[r2SCAN] tetragonal ZrWCoSi2 (I-4m2), +3% biaxial strain in the (110) plane, other dimensions held: mean NN distance = 2.533 Å, shortest bond length from Zr to its first coordination sphere = 2.904 Å, largest Zr–ligand distance in the first coordination shell = 2.976 Å
[r2SCAN+rVV10] triclinic SnGe3O4 (P1) (remark: without LO-TO splitting): ω_max(Γ) = 596 cm-1
[PBEsol] tetragonal Cr5NiPt2N2 (I4/mmm) (remark: doubtful: the cell and its end members may not have kept one structure): energy relative to the composition-weighted average of Ni3PtN and Cr3PtN in their Pm-3m forms = 3.902 meV atom⁻¹
[AM05+U] HfPt2O6 (P-31m): one-third of the trace of the high-frequency dielectric tensor = 7.978, n∞ (orientational average) = 2.825, birefringence (ne − no) = -0.315
[PBEsol] orthorhombic CaMoO4 (Cmcm): heat of formation = -2.6 eV per atom; vs measured: CaMoO4 (I41/a): formation enthalpy -1545 kJ/mol (298.15 K, solution calorimetry and solubility)
[LDA] trigonal ZnCd2Hg3Te6 (P3m1) (remark: doubtful: it includes the strain energy of another functional's geometry): heat of formation = -0.2 eV per atom
[r2SCAN] monoclinic RbK2InCl4 (P2/m), -1.5% biaxial strain in the (001) plane: lowest zone-centre optic mode frequency (negative when imaginary) = 27.87 cm-1, one-third of the trace of the high-frequency dielectric tensor = 2.753, n∞ (orientational average) = 1.659
[HISS+SOC] trigonal SrNiSeO6 (P312): bulk modulus B = 134 GPa
[SevenNet-0 (machine-learned potential)] trigonal Hg2Mg4S3Se3 (P3m1): elastic constant C44 = 13.73 GPa, Poisson's ratio νH in the Hill approximation = 0.354, longitudinal sound velocity vl (polycrystalline) = 3.926 km/s, vt (polycrystal) = 1.867 km/s, elastic-constant Debye temperature TD = 210.1 K
[HSE12] orthorhombic Sn2Si2CGe3 (Amm2), at 6 GPa: density of states within about 0.2 eV of the Fermi energy = 0.057 states/eV per atom
[r2SCAN] orthorhombic RuNbCN (Amm2): volume per atom = 11 Å^3/atom
[r2SCAN] rhombohedral V4Si3Ge (R3): ρ = 5.605 g/cm³, mean NN distance = 2.395 Å, cell parameter a = 6.684 Å, c-axis lattice parameter = 8.285 Å, mean separation ⟨d⟩ between germanium and its 13 closest neighbors = 2.733 Å, mean separation ⟨d⟩ between silicon and its 13 closest neighbors = 2.721 Å
[r2SCAN+SOC] orthorhombic Ta3NbAu6 (Amm2): density of states within about 0.4 eV of the Fermi energy = 0.627 states/eV per atom
[GFN1-xTB (tight binding)] WC-type ZrS, -2% biaxial strain in the (10-10) plane: density of states within about 0.2 eV of the Fermi energy = 1.360 states/eV per atom, average Fermi velocity = 0.638 10⁵ m/s, strain energy = 6.429 meV atom⁻¹, mean in-plane stress (negative in compression) = -2.746 GPa
[PBEsol] tetragonal ScCoSi (P4/nmm): elastic constant C33 = 183.7 GPa, elastic constant C44 = 65.49 GPa, Poisson's ratio νH in the Hill approximation = 0.259, longitudinal sound velocity vl (polycrystalline) = 6.817 km/s, vt (polycrystal) = 3.889 km/s, elastic-constant Debye temperature TD = 524.7 K
[rMGGAC] tetragonal Rb2SeCl4IBr (I4mm): hole eff. mass (directional harmonic avg.) = 1.378 mₑ